First-principles data

compound & symmetry & case & method & remark & volume [Å³ per atom] & lab value \\
\hline
LaO2 (lanthanum oxide) & P42/mnm & - & WC & - & 16 & - \\
Ti3S (titanium sulfide) & P6322 & - & SevenNet-0 (machine-learned potential) & doubtful: it relaxed to a cell whose proportions differ from the given one's by over 8% & 17 & - \\
Pb5MgSe3Te3 & P3m1 & - & GFN1-xTB (tight binding) & - & 27 & - \\
PbS3 (lead sulfide) & P21/m & - & r2SCAN+rVV10 & - & 25 & - \\
Au6InGe (gold indium germanide) & Cmmm & - & DFT-PBEsol & - & 18 & - \\
intermetallic Ni5Co2Sn & I4/mmm & under 5 GPa pressure & hybrid DFT (HSE06) & doubtful & 12 & - \\
La6In2N & Fm-3m & - & PET-OMat-S (machine-learned potential) & - & 30 & - \\
SrCuSb2 (strontium copper antimonide) & P4/nmm & - & PET-OMat-S (machine-learned potential) & - & 27 & - \\
CsTlRuH6 (cesium thallium ruthenium hydride) & F-43m & - & DFT (r2SCAN) & - & 14 & - \\
Y2Cu4Sb5 (yttrium copper antimonide) & I4/mmm & - & PET-OMAD-S (machine-learned potential) & - & 21 & - \\
VPd3 & Fmmm & +2% biaxial strain in the (001) plane & MEAM (force field) & - & 15 & unstrained VPd3 (I4/mmm): volume = 14.34 Å³/atom (diffraction) \\
alpha-bismuth(III) oxide & - & - & DFT (r2SCAN) & - & 17 & volume = 16.47 Å³/atom (diffraction) \\